1. HgTe (space group P3221), +2.25% biaxial strain in the (0001) plane, other dimensions held: PBE+D3 theoretical minimum direct band gap 0.372 eV [experimental value: unstrained HgTe (F-43m): band gap = 0 eV (a semimetal, at an unstated temperature)]
2. tetragonal LiBSiSe4 (space group #82): GW (G0W0 from PBEsol) theoretical minimum direct band gap 3.583 eV
3. ordered WSe0.5Te1.5, 2D slab, in-plane uniaxial ε = +3%, ⊥ shortest lattice translation: HSE06@PBE theoretical minimum direct band gap 1.531 eV
4. alpha-NaAlO2 (space group #166), +1% [1-100] uniaxial strain: GW (G0W0 from PBE) theoretical minimum direct band gap 7.266 eV
5. monoclinic ordered Sn0.5Si0.5O2 (space group #4): HSE06@PBE theoretical minimum direct band gap 4.574 eV
6. monoclinic Cd3S2Se (space group #5): HSE06@PBE theoretical minimum direct band gap 1.329 eV
7. trigonal ordered Mg0.5Cd0.5S (space group #156): vdW-DF theoretical minimum direct band gap 1.986 eV
8. HfZrO4 (space group Cmmm): HSE06@PBE theoretical minimum direct band gap 5.545 eV
9. orthorhombic YSc2In2N5 (space group #71), under biaxial strain of +1.6% in the (001) plane: HSEsol theoretical minimum direct band gap 1.887 eV
10. monoclinic ordered Hf0.25Ti0.75O2 (space group #8): hybrid DFT (HSE06) theoretical minimum direct band gap 4.529 eV
11. cubic BaTiO3 (space group #221), at 4 GPa: GW (G0W0 from PBE) theoretical minimum direct band gap 3.140 eV [experimental value: BaTiO3 (Pm-3m) at ambient pressure: band gap = 3.41 eV (thermal gap from high-temperature equilibrium conductivity (above 600 C), conductivity minimum vs PO2)]
12. monoclinic Mg2CdSn5O8 (space group #6): PBE+D3 (remark: doubtful: the gap is so narrow that the bands may be crossed or inverted) theoretical minimum direct band gap 0.967 eV